First-principles data

Formula, Symmetry, Functional, Result, experimental value
alpha-CuInSe2, -, revTPSS, a 5.797 angstrom; unit-cell edge length c 11.677 angstrom, a = 5.782 Å (chalcopyrite)
NiNb2O6, Pbcn, vdW-DF-cx, a 13.949 angstrom; lattice parameter b 5.661 angstrom; unit-cell edge length c 5.007 angstrom, "a = 14.032, b = 5.687, c = 5.033 Å (diffraction, on the paper's own axes)"